Calculated properties

With MACE-MPA-0 (machine-learned potential), we obtain for NiAs-type ZrTe in P63/mmc a ΔE (vs. Pnma phase) of 29.30 meV atom⁻¹.

With DFT-PBEsol, we obtain for a two-dimensional crystal of GaInSSe (biaxial strain ε<sub>∥</sub> = +1%) a valence band maximum below the vacuum level of 5.93 eV.

Calculations on tetragonal BiO<sub>2</sub>TeY in I4mm with AM05 yield a calculated minimum direct energy gap of 1.587 eV.

Calculations on trigonal ordered Ta<sub>0.5</sub>Nb<sub>0.5</sub>N in P3m1 (-2% strain applied along the [11-20] axis) with rSCAN yield an atomic volume of 10.5 Å3/atom.

Calculations on cubic Cl<sub>6</sub>CsPtRb in F-43m (at p = 6 GPa) with DFT-PBE yield a calculated electronic band gap of 1.48 eV.

With PET-OMat-S (machine-learned potential), we obtain for tetragonal MnS (manganese sulfide) in I-4m2 (-2.25% biaxial (001) strain at constant perpendicular cell length) (remark: doubtful) a ΔE vs. the undeformed cell of 8.071 meV atom⁻¹ and a mean in-plane stress σ<sub>∥</sub> (positive = tensile) of -2.500 GPa.

Calculations on rhombohedral SbI3 in R-3 (at 2 GPa) with PBE+D3(BJ) yield a unit-cell edge length a of 7.160 Å, a lattice constant c of 19.59 Å, a ρ<sub>calc</sub> of 5.755 g/cc, a mean nearest-neighbour distance of 2.992 Å, a minimum first-shell distance around I of 2.992 Å and a distance from iodine to the furthest atom in its first coordination sphere of 3.010 Å. Measurements on SbI3 (BiI3 type, R-3) at ambient pressure find a = 7.48 Å. Measurements on SbI3 (hexagonal, R-3) at ambient pressure find a density of 4.917 g/cm³ (290 K).

Calculations on trigonal Se (selenium) in P3<sub>1</sub>21 (under biaxial strain of +1% in the (0001) plane) with DFT-HSE06 yield a calculated electronic band gap of 1.21 eV. In the lab, unstrained Se (hexagonal selenium, P3121) shows a band gap of 1.8 eV (quoted experimental value).

With DFT (LDA), we obtain for cubic AgGaLiPt in F-43m a D(E) averaged from about 0.2 eV below to about 0.2 eV above E<sub>F</sub> of 0.315 states/eV per atom and an average Fermi velocity of 10.15 10⁵ m/s.

With PBE+D3(BJ), we obtain for SnZnO2 in P4mm (at 1.5 GPa) an atomic volume of 15.7 Å3/atom.

With DFT-PBEsol, we obtain for LaCu4Ni in Cmmm a unit-cell edge length a of 5.071 Å, a unit cell dimension b of 8.814 Å, a lattice constant c of 3.993 Å, a ρ<sub>calc</sub> of 8.407 g/cc, a mean nearest-neighbour distance of 2.546 Å and a minimum first-shell distance around Cu of 2.462 Å.

With RPBE, we obtain for B2 rubidium chloride an atomic volume of 35.0 Å3/atom. In the lab, RbCl (Fm-3m) shows a volume of 35.60 Å³/atom (diffraction).

Calculations on orthorhombic CoFe<sub>3</sub>Ni<sub>8</sub> in Pmmm (under biaxial strain of -3.6% in the (001) plane) with MACE-MPA-0 (machine-learned potential) yield a ΔE vs. the undeformed cell of 30.38 meV atom⁻¹ and a mean in-plane stress σ<sub>∥</sub> (positive = tensile) of -13.22 GPa.

Calculations on trigonal GePdSi in P31m with DFT-PBE yield an atomic volume of 16.8 Å3/atom.

With mBJ, we obtain for In2O3 in C2/m a calculated minimum direct energy gap of 2.709 eV. Experimentally, In2O3 (Ia-3) has an optical gap of 3.7 eV (roughly, the onset of strong absorption, above a weak onset, at an unstated temperature).

With PET-MAD-S 1.6 (machine-learned potential), we obtain for Ti2SiGe3 in P3m1 (remark: doubtful: it relaxed to a cell whose proportions differ from the given one's by over 8%) a formation enthalpy of 0.36 eV atom⁻¹.

Calculations on cubic Ag<sub>3</sub>Sn in Pm-3m with DFT-PBE (remark: doubtful) yield an average Fermi velocity of 10.91 10⁵ m/s.

Calculations on rhombohedral Fe<sub>2</sub>O<sub>6</sub>RuSc in R3 (shear strain of +1.5% between the [0001] and [11-20] directions) with SevenNet-l3i5 (machine-learned potential) yield a ΔE vs. the undeformed cell of 0.372 meV atom⁻¹ and a shear stress σ<sub>s</sub> of 0.704 GPa.

With PBE+U, we obtain for tetragonal CsF<sub>7</sub>MnRb<sub>2</sub> in P4/mbm an atomic volume of 19.1 Å3/atom.

With DFT (LDA), we obtain for rhombohedral AlGaPSb in R3m a calculated electronic band gap of 0.00 eV.

With SevenNet-l3i5 (machine-learned potential), we obtain for tetragonal Fe<sub>2</sub>IrPt in P4/mmm a formation enthalpy of -0.13 eV atom⁻¹.

Calculations on 2H-tungsten diselenide (under biaxial strain of -1% in the (0001) plane) with PBE+D3(BJ) yield a unit-cell edge length a of 3.248 Å, a lattice constant c of 12.84 Å, a ρ<sub>calc</sub> of 9.676 g/cc, a mean nearest-neighbour distance of 2.530 Å, a minimum first-shell distance around Se of 2.530 Å and a distance from selenium to the furthest atom in its first coordination sphere of 2.530 Å. Experimentally, unstrained WSe2 (P63/mmc) has a = 3.289, c = 12.988 Å. Experimentally, unstrained WSe2 (hexagonal, P63/mmc) has a density of 9 g/cm³.

With HSE06@PBE, we obtain for orthorhombic GeF<sub>2</sub> (germanium difluoride) in P2<sub>1</sub>2<sub>1</sub>2<sub>1</sub> (under biaxial strain of -3% in the (100) plane) a calculated minimum direct energy gap of 5.596 eV.

Calculations on tetragonal Al<sub>2</sub>IrNb in I-4m2 with DFT-PBEsol yield a D(E) averaged from about 0.2 eV below to about 0.2 eV above E<sub>F</sub> of 0.647 states/eV per atom and an average Fermi velocity of 3.249 10⁵ m/s.

With r2SCAN+rVV10, we obtain for InPO4 in P3121 (+4.5% shear strain between [1-100] and [11-20]) (remark: doubtful) a directional harmonic mean hole mass ⟨1/m<sub>h</sub>*⟩⁻¹ of 3.088 m0.

With rVV10, we obtain for ReTiMo2Te8 in Pmm2 a magnetization M of 0.02 μ_B/atom.

With SevenNet-0 (machine-learned potential), we obtain for trigonal Bi<sub>3</sub>O<sub>6</sub>Sc in P3m1 (remark: without LO-TO splitting) a highest optical phonon frequency at Γ of 562 1/cm.

Calculations on trigonal NbSeTe in P3m1 with r2SCAN+rVV10 (remark: doubtful: it includes the strain energy of another functional's geometry) yield a formation enthalpy of -0.71 eV atom⁻¹.

Calculations on L12 TiCo3 in Pm-3m with DFT-PBEsol yield a D(E) averaged from about 0.2 eV below to about 0.2 eV above E<sub>F</sub> of 1.323 states/eV per atom, an average Fermi velocity of 2.307 10⁵ m/s and a highest spin magnetic moment among all atomic sites of 0.915 Bohr magnetons.

With DFT-PBEsol, we obtain for rhombohedral AlInSe<sub>3</sub> in R-3 a calculated minimum direct energy gap of 0.378 eV.

Calculations on cubic GeIn in Pm-3m with MACE-MPA-0 (machine-learned potential) (remark: without LO-TO splitting) yield a highest optical phonon frequency at Γ of 97 1/cm.

With DFT-PBEsol, we obtain for monoclinic Ga<sub>2</sub>InO<sub>6</sub>Sc in Cm an atomic volume of 12.1 Å3/atom.